With revTPSS, we obtain for RbNiO6I [No. 149] (remark: doubtful) a hole mass (harmonic mean over directions) of 4.256 m_e.
Calculations on Pt4CuAl3 [No. 10] with HSE03 yield a volume of 14.1 Å³/atom.
With r²SCAN, we obtain for Zn2GaAl [No. 12] ((001) plane strained biaxially by +2.4%) (remark: doubtful) an energy relative to the unstrained cell of 4.353 meV/atom.
Calculations on HfTiAsSb [No. 156] (P3m1 configuration, 25% heteroatomic pairs) with PBEsol yield a formation energy of -0.73 eV/atom.
With PBEsol, we obtain for Bi6O8S [R-3] (remark: doubtful) a hole mass (harmonic mean over directions) of 1.760 m_e.
Calculations on tetragonal AgGaS2 (+1.6% (100) biaxial strain, out-of-plane dimension fixed) with HSE06 yield a mean electron effective mass of 0.19 m_e.
Calculations on CsZn2I5 [C2] with r²SCAN yield a formation energy of -1.14 eV/atom.
Calculations on In7P4As3 [R3m] (R3m order with 14% unlike pairs) with GW (G0W0 from r2SCAN) yield a calculated band gap of 0.72 eV.
Calculations on MgPbP2 [No. 122] (uniaxially strained by +2.4% along [001]) with PBEsol yield an onset of strong absorption (10 per μm) of 1.252 eV, a reflectance at 589 nm of 35.84 %, a refractive index at 589 nm of 3.291, an extinction coefficient at 589 nm of 1.451, a refractive index at 193 nm of 1.342 and an extinction coefficient at 193 nm of 2.346.
With r²SCAN, we obtain for Cs2BaPb2Te4 [No. 12] a volume of 45.0 Å³/atom.
Calculations on PbZn2STe2 [No. 44] with PET-OMat-S (machine-learned potential) yield a volume of 31.4 Å³/atom.
With BEEF-vdW, we obtain for Pd4CuIn [C2/m] a volume of 16.0 Å³/atom.
Calculations on Hf6WSi [No. 200] with r2SCAN+rVV10 yield a density of states within about 0.2 eV of the Fermi level of 1.560 states/eV per atom.
Calculations on Cs2Cd2SbBi [No. 99] with r²SCAN yield a calculated band gap of 0.00 eV.
Experiment gives Ba2ScRuO6 (Fm-3m) an ordered moment of 2.04 μB (for Ru, 3 K, neutron powder diffraction). With r²SCAN, we obtain for Ba2ScRuO6 [Fm-3m] (remark: not the ground state) a largest spin moment on one atom of 1.998 μB.
With LDA, we obtain for Ni12AlP3 [P4/mmm] (at 12 GPa) a density of states within about 0.4 eV of the Fermi level of 0.704 states/eV per atom.